Computed values

## ReFeB2 [Amm2]
HSE06 hybrid DFT results
remark: doubtful
cell volume per atom: 9 Å³/atom

## Cu2Al2SeSTe2 [C2], +1.5% uniaxial strain along [010]
optB88-vdW results
strain-induced change in total energy: 0.755 meV per atom
σ_uniaxial (tensile > 0): 0.677 GPa

## Zr3SnO8 [Immm]
r2SCAN meta-GGA results
cell volume per atom: 13 Å³/atom

## BaPdAgZn [R3m]
r2SCAN meta-GGA results
resistivity–mean free path product in the basal plane: 15.45 10⁻¹⁶ Ω m²
ρ_0λ along c: 43.64 10⁻¹⁶ Ω m²

## PdPbBr6 [R-3m]
GW (G₀W₀@r2SCAN) results
computed bandgap energy: 1.6 eV

## Sr2Ga2O5 [C2/m]
r2SCAN meta-GGA results
computed lowest direct bandgap: 3.304 eV

## MoP2 [C2/m]
r2SCAN meta-GGA results
bulk elastic modulus: 186 GPa
experiment: MoP2 (Cmc21): bulk modulus 238 GPa (equation-of-state fit to compression data)

## Au2HPS4 [P1], (001) in-plane biaxial strain of +3%, no out-of-plane cell relaxation
r2SCAN meta-GGA results
strain-induced change in total energy: 2.135 meV per atom
average of the two in-plane principal stresses (tension taken as positive): 0.439 GPa

## HfTiGaC [P-3m1]
GGA-PBEsol results
cell volume per atom: 15 Å³/atom

## Gd2B [R-3m]
PET-OMat-S (machine-learned potential) results
G_H: 11.57 GPa
Hill-averaged Young's modulus: 31.22 GPa
C11: 70.77 GPa
C12: 27.66 GPa
C13: 25.09 GPa
C33: 35.28 GPa

## α-cristobalite SiO2 [P41212], +2% uniaxial strain along [001]
HSE06+BSE results
binding energy E_bind of the lowest momentum-direct exciton: 1.281 eV
refractive index n at 589 nm with electron-hole interaction: 1.518
experiment: unstrained SiO2 (cristobalite, P41212): refractive index 1.48 (average index); unstrained SiO2 (α-quartz, P3121): exciton binding energy 0.6 eV (single crystal, approximate, absorption edge minus first exciton peak)

## phi-AgIn2 [I4/mcm], -3% biaxial strain in the (110) plane
r2SCAN meta-GGA results
remark: doubtful
strain-induced change in total energy: 5.081 meV per atom

## SrIn2P2 [R-3m]
r2SCAN meta-GGA results
density ρ: 4.760 g cm⁻³
⟨d_NN⟩: 2.727 Å
unit-cell edge length a: 4.128 Å
c lattice constant: 26.89 Å
mean Sr-site bond distance (CN = 6): 3.082 Å

## InGa2Al2P5 [Imm2]
r2SCAN meta-GGA results
remark: without LO-TO splitting
highest optical phonon frequency at Γ: 450 cm⁻¹

## ScHfIrAg [F-43m]
rSCAN results
E_f: -0.6 eV per atom

## AlNbO4 (aluminum orthoniobate) [F-43m], under an applied pressure of 8 GPa
r2SCAN+D3(BJ)-ATM results
ε_s: 4
experiment: AlNbO4 (C2/m) at ambient pressure: static permittivity 12 (ceramic, at microwave frequency)

## CaMgSbI [R-3m]
r2SCAN+D3(BJ) results
computed lowest direct bandgap: 2.615 eV

## NiPtF6 [R-3]
HSE06 hybrid DFT results
lowest Γ-point phonon frequency excluding acoustic modes (imaginary reported as negative): 136.3 cm⁻¹

## AgTaPt2 [Pmm2]
GGA-PBEsol results
lowest Γ-point phonon frequency excluding acoustic modes (imaginary reported as negative): 74.52 cm⁻¹
total EPC strength λ: 0.422
conduction-electron mean free path at 300 K: 6.986 nm

## hexagonal close-packed elemental rhodium
PET-OMAD-S (machine-learned potential) results
G_H: 133.5 GPa
Hill-averaged Young's modulus: 348.7 GPa
C11: 513.8 GPa
C12: 164.9 GPa
C13: 216.7 GPa
C33: 477.2 GPa
experiment: Rh (Fm-3m): shear modulus 148.9 GPa (polycrystal, 293 K); Rh (fcc, Fm-3m): Young's modulus 380 GPa

## NiAuSn [I4/mmm], +0.75% strain applied along the [100] axis
SCAN+rVV10 results
computed bandgap energy: 0.0 eV

## Al6P5As [P3m1]
PET-OMAD-S+D3(BJ) (machine-learned potential) results
remark: without LO-TO splitting
highest optical phonon frequency at Γ: 477 cm⁻¹

## Si7C [P-4m2]
PBEsol+D3(BJ) results
computed bandgap energy: 0.0 eV

## Ni2GaAl [P4/mmm]
GGA-PBEsol results
ρ_ph(300 K) in the ab plane: 7.295 uOhm cm
phonon contribution to the c-axis resistivity at 300 K: 8.510 uOhm cm
total EPC strength λ: 0.352
conduction-electron mean free path at 300 K: 13.24 nm

## Ca2PN3 [Cmc21]
GGA-PBEsol results
remark: without LO-TO splitting
highest optical phonon frequency at Γ: 983 cm⁻¹

## Rh2O3(II)-type diindium trioxide, +0.75% strain applied along the [010] axis
r2SCAN meta-GGA results
lowest Γ-point phonon frequency excluding acoustic modes (imaginary reported as negative): 96.44 cm⁻¹
one-third of the trace of the high-frequency dielectric tensor: 4.694
directionally averaged long-wavelength refractive index: 2.167
experiment: unstrained In2O3 (Ia-3): electronic permittivity 4.08 (single crystal), refractive index 1.9985 (minimum-deviation prism)

## BaMgSe2 [Pmmn]
GGA-PBEsol results
bulk elastic modulus: 45 GPa

## NaHI2 [I4/mcm]
DFT-LDA results
remark: doubtful: it includes the strain energy of another functional's geometry
E_f: -0.9 eV per atom

## InAl2N3 [Imm2], +0.5% (010) biaxial strain
vdW-DF-cx results
computed lowest direct bandgap: 1.777 eV

## NbSbP2O10 [P4mm], +1.6% biaxial strain in the (001) plane
GGA-PBEsol results
remark: doubtful
ε_s: 13

## Be2Hg4TeSe5 [Cm], (001) in-plane biaxial strain of -4.5%, no out-of-plane cell relaxation
GGA-PBEsol results
lowest Γ-point phonon frequency excluding acoustic modes (imaginary reported as negative): 19.92 cm⁻¹

## D03 Mg3Y
MACE-MPA-0 (machine-learned potential) results
E_f: -0.1 eV per atom